trigonal Rh3P3ICl5 (space group P31m) / LDA / theoretical band gap 1.23 eV
V3Si2 (space group P4/mbm) / rMS-RPBEl / volume per atom 13.1 Å³ per atom
tetragonal ZrTaGa (space group P4/nmm) / HSE06 / theoretical band gap 0.00 eV
cubic Ca2ZrMnO6 (space group Fm-3m) / HSE06 (remark: not the ground state) / ΔH_f -2.79 eV/atom
orthorhombic ordered Hf0.75Zr0.25N (space group Cmmm) / PBEsol / bulk modulus B_0 280 GPa
orthorhombic In2HfO5 (space group Cmcm) / r2SCAN (remark: without LO-TO splitting) / ω_max(Γ) 758 cm⁻¹
tetragonal SmIr2Ge2 (space group I4/mmm) / MACE-MPA-0 (machine-learned potential) / ΔH_f -0.77 eV/atom
cubic Sn4O (space group Pm-3m) / r2SCAN+rVV10 / ΔH_f -0.19 eV/atom
15R-ZnS / r2SCAN (remark: without LO-TO splitting) / ω_max(Γ) 341 cm⁻¹ [expt.: ZnS (F-43m): highest zone-centre phonon = 276.9 cm⁻¹ (inelastic neutron scattering at room temperature)]
Na2La4Ta2S11O (space group P1), at 4.5 GPa / r2SCAN / lattice parameter a 6.294 Å / b 7.126 Å / c-axis length 9.435 Å / crystal density 5.228 g/cc / average distance from each atom to its closest neighbor 2.448 Å / shortest bond length from La to its first coordination sphere 2.498 Å
ZrWSe3Te (space group P3m1), at 4 GPa / r2SCAN+rVV10 / lattice parameter a 3.427 Å / c-axis length 12.99 Å / crystal density 8.037 g/cc / average distance from each atom to its closest neighbor 2.628 Å / W-site bond length averaged over the 6 nearest neighbours 2.552 Å
rhombohedral Ca2CdTeO6 (space group R3) / HSE06 / ΔH_f -1.98 eV/atom
AgSn2 (space group Fm-3m), +1.6% biaxial strain in the (111) plane, other dimensions held / vdW-DF / lowest optical phonon frequency at Γ (imaginary shown as negative) 64.87 cm⁻¹
hexagonal Ti2TaCu6 (space group P6/mmm) / EAM (force field) / elastic stiffness coefficient c44 28.05 GPa / polycrystalline Poisson's ratio ν (Hill average) 0.328 / longitudinal sound velocity v_l (polycrystalline) 4.570 km/s / v_t (polycrystal) 2.313 km/s / Debye characteristic temperature from elastic data 321.1 K
tetragonal SnP (space group I4mm) / SCAN / D(E) averaged from about 0.2 eV below to about 0.2 eV above E_F 0.236 states/eV per atom / average band velocity magnitude at E_F 14.11 10⁵ m/s
ZrNi3Si2 (space group P6/mmm) / r2SCAN (remark: doubtful) / bulk modulus B_0 196 GPa
ZnCdSSe (space group Pmm2) / RS-DDH / theoretical E_g (direct) 1.971 eV [expt.: Cd0.5Zn0.5S0.5Se0.5 (wurtzite, P63mc): band gap = 2.43 eV (film, 300 K, optical transmission)]
tetragonal RuGa3 (space group P42/mnm) / r2SCAN / crystal density 7.339 g/cc / average distance from each atom to its closest neighbor 2.446 Å / lattice parameter a 6.460 Å / c-axis length 6.727 Å / Ru-site bond length averaged over the 9 nearest neighbours 2.554 Å [expt.: a = 6.473, c = 6.706 Å (diffraction)]
orthorhombic In3BP2As2 (space group Amm2) / HSE06 / theoretical band gap 0.17 eV
orthorhombic CoPt3Si8 (space group Cmmm) / PET-OMat-S (machine-learned potential) / volume per atom 15.4 Å³ per atom
monoclinic TaWSe3S (space group Pm) / HISS+SOC / D(E) averaged from about 0.2 eV below to about 0.2 eV above E_F 0.333 states/eV per atom
Hf2N (space group Pnnm) / HSE06 / D(E) averaged from about 0.2 eV below to about 0.2 eV above E_F 0.312 states/eV per atom
trigonal BaBiAsO6 (space group P312) / r2SCAN / lowest optical phonon frequency at Γ (imaginary shown as negative) 90.63 cm⁻¹ / mean electronic dielectric constant ε_∞ 3.810 / mean long-wavelength refractive index 1.952 / extraordinary minus ordinary refractive index -0.279
orthorhombic PbLaKSeTe2 (space group Cmcm) / r2SCAN / electron effective mass m* 1.38 m_e
trigonal TiWS2Te2 (space group P3m1) / HSE06+D3(BJ) (remark: without LO-TO splitting) / ω_max(Γ) 427 cm⁻¹
trigonal ordered Cd0.5Zn0.5S0.875Se0.125 (space group P3m1) / r2SCAN+SOC / electron effective mass m* 0.16 m_e
monoclinic ordered Sn0.875Ge0.125AsSe (space group P2) / rVV10 / volume per atom 29.8 Å³ per atom
cubic RuCu2Al (space group F-43m) / HSE06 / D(E) averaged from about 0.2 eV below to about 0.2 eV above E_F 0.228 states/eV per atom / average band velocity magnitude at E_F 7.606 10⁵ m/s
rhombohedral CdSiN2 (space group R-3m) / HSE06 (remark: doubtful: it includes the strain energy of another functional's geometry) / ΔH_f 0.52 eV/atom
tetragonal BeCd4Se5 (space group I-4) / HSE06 / theoretical E_g (direct) 1.954 eV
trigonal Ba3ZrAl2O9 (space group P-3m1) / PBEsol / ΔH_f -2.86 eV/atom
Li2TeIBr5 (space group Cm), -1% uniaxial strain along [100] / r2SCAN+D3(BJ) / lowest optical phonon frequency at Γ (imaginary shown as negative) 60.00 cm⁻¹